rev-vdW-DF2+SOC run on Br1 Eu1 O1 [P4/nmm], +2.4% uniaxial strain along [001] finished: density of states within about 0.2 eV of the Fermi level = 1.755 states/eV per atom, largest spin moment on one atom = 6.033 μB, largest orbital moment on one atom, in size = 1.114 μB
r2SCAN-L run on Al2 Co2 Ge1 [P-3m1] finished: density of states within about 0.2 eV of the Fermi level = 0.638 states/eV per atom
WC run on Li1 Pt8 [I4/mmm] finished: density of states within about 0.2 eV of the Fermi level = 1.020 states/eV per atom
r2SCAN+D3(BJ) run on Sc1 Te3 Tl1 [Cmc21] finished: density of states within about 0.2 eV of the Fermi level = 0.065 states/eV per atom
PBEsol+SOC run on Ca2Au4GaGe3 [P-4m2], at 4 GPa (remark: doubtful: the average over energy may be far from the value at the Fermi level itself, and can even change the other way) finished: density of states within about 0.2 eV of the Fermi level = 0.382 states/eV per atom
HSE run on As1 Mn1 Na1 [P4/nmm], at 4.5 GPa (remark: doubtful: it relaxed to a cell whose proportions differ from the given one's by over 8%) finished: density of states within about 0.2 eV of the Fermi level = 0.147 states/eV per atom, spin polarisation near the Fermi level = 0.51 %, shear modulus (Hill average) = 25.21 GPa, Young's modulus (Hill average) = 65.26 GPa, elastic constant C11 = 93.50 GPa, elastic constant C12 = 23.94 GPa
r²SCAN run on Hf1 Si4 Ti2 W1 [Pmm2], at 9 GPa finished: density of states within about 0.2 eV of the Fermi level = 0.397 states/eV per atom
HSE run on Co1 Ni6 Pt1 [P-6m2] (remark: doubtful: the cell isn't fully relaxed) finished: density of states within about 0.2 eV of the Fermi level = 0.273 states/eV per atom, spin polarisation near the Fermi level = -25.92 %, largest spin moment on one atom = 2.366 μB
GGA-PBEsol run on Nb3 Sb1 [Pm-3n], -1% uniaxial strain along [001] finished: density of states within about 0.2 eV of the Fermi level = 0.574 states/eV per atom, energy relative to the unstrained cell = 1.872 meV/atom, uniaxial stress, positive in tension = -3.060 GPa
GGA-PBEsol run on L10 CoPt [P4/mmm], +4.5% biaxial strain in the (001) plane, other dimensions held finished: density of states within about 0.2 eV of the Fermi level = 1.349 states/eV per atom, mean Fermi velocity = 3.256 10⁵ m/s, spin polarisation near the Fermi level = -71.70 %, largest spin moment on one atom = 1.975 μB, orbital moment of the most magnetic element = 0.107 μB, energy relative to the unstrained cell = 82.34 meV/atom [experiment: CoPt (P4/mmm): ordered moment 1.7 μB (for Co, on a powder)]
r²SCAN run on Co1 Fe1 Pt2 [Pmmm] finished: density of states within about 0.2 eV of the Fermi level = 0.621 states/eV per atom, mean Fermi velocity = 4.494 10⁵ m/s, spin polarisation near the Fermi level = -55.50 %, shear modulus (Hill average) = 71.89 GPa, Young's modulus (Hill average) = 194.7 GPa, largest spin moment on one atom = 3.349 μB
GGA-PBEsol run on Ag1 Ga2 In1 Sc4 [R-3m], at 16 GPa finished: density of states within about 0.2 eV of the Fermi level = 0.857 states/eV per atom
GGA-PBEsol run on V3GaC [Cmcm], at 3 GPa finished: density of states within about 0.2 eV of the Fermi level = 0.606 states/eV per atom
HSE12 run on Cr1 Sc1 W4 [Cm], at 6 GPa finished: density of states within about 0.2 eV of the Fermi level = 0.485 states/eV per atom
rev-vdW-DF2 run on Se2 Sn1 Te2 Zr1 [P-3m1], +3% biaxial strain in the (0001) plane, other dimensions held finished: density of states within about 0.2 eV of the Fermi level = 0.323 states/eV per atom, energy relative to the unstrained cell = 15.52 meV/atom, mean in-plane stress, positive in tension = 2.732 GPa
GGA-PBEsol run on Pd3Mn7 [C2/m], on the lattice of Pd3Ni7 (remark: doubtful) finished: density of states within about 0.2 eV of the Fermi level = 0.901 states/eV per atom, spin polarisation near the Fermi level = 8.44 %, largest spin moment on one atom = 2.308 μB
v2-sregTM run on Al2 Co1 Cr1 Pt2 Ti2 [Pmmm], +1.5% uniaxial strain along [100] finished: density of states within about 0.2 eV of the Fermi level = 0.325 states/eV per atom, spin polarisation near the Fermi level = 78.12 %, largest spin moment on one atom = 1.292 μB
DFT-LDA run on Cu1 Se4 V2 [C2/m] finished: density of states within about 0.2 eV of the Fermi level = 0.757 states/eV per atom
DFT-LDA run on MnAs2O6 [P-31m], on the lattice of MnSb2O6 finished: density of states within about 0.2 eV of the Fermi level = 0.100 states/eV per atom, spin polarisation near the Fermi level = 97.33 %, largest spin moment on one atom = 4.625 μB
r²SCAN run on Cs1 O3 Ru1 [R-3m] finished: density of states within about 0.2 eV of the Fermi level = 0.475 states/eV per atom
GGA-PBEsol run on Ag4 Eu1 Sn1 [F-43m] finished: density of states within about 0.2 eV of the Fermi level = 1.045 states/eV per atom, spin polarisation near the Fermi level = 90.88 %, largest spin moment on one atom = 6.550 μB
r2SCAN+D3(BJ)-ATM run on Ag1 Al2 S4 [P-42m], +0.5% biaxial strain in the (001) plane finished: density of states within about 0.2 eV of the Fermi level = 0.607 states/eV per atom, energy relative to the unstrained cell = 0.376 meV/atom, mean in-plane stress, positive in tension = 0.452 GPa
HSE run on Cu1 Mg2 [P4/mmm] finished: density of states within about 0.2 eV of the Fermi level = 0.313 states/eV per atom, mean Fermi velocity = 11.14 10⁵ m/s
r2SCAN+rVV10 run on Al1 C2 Te1 Ti4 [P-6m2], on the lattice of Ti4AlC2Se finished: density of states within about 0.2 eV of the Fermi level = 0.278 states/eV per atom